First-principles data

At the MACE-MPA-0 (machine-learned potential) level, CsGaOSe in Pmm2 (pressure: 0.5 GPa) shows an average volume per atom of 25.9 Å^3/atom.
According to RPBE, SC16 gallium arsenide has an average volume per atom of 22.7 Å^3/atom. As measured, GaAs (F-43m) has a volume of 22.59 Å³/atom (diffraction).